Relaxed structures from a DFT study of Ge (Fd-3m) with S on 3.12% of the Ge sites (1.4×10²¹ cm⁻³); periodic array of neutral dopants, at the undoped r2SCAN lattice

They can include metastable forms, forms that only their symmetry keeps from distorting, and reference structures, such as a clean host or a free molecule. Many lattices were held, and may come from another functional.

A doped cell (Ge31S), relaxed in r2SCAN on the undoped crystal's lattice:
{"group": "I-43m", "cell": {"a": 11.353}, "sites": [["Ge", "6b", 0, 0, 0.5], ["Ge", "8c", 0.1289, 0.1289, 0.8711], ["Ge", "24g", 0.0011, 0.2504, 0.2504], ["Ge", "24g", 0.1248, 0.375, 0.625], ["S", "2a", 0, 0, 0]]}
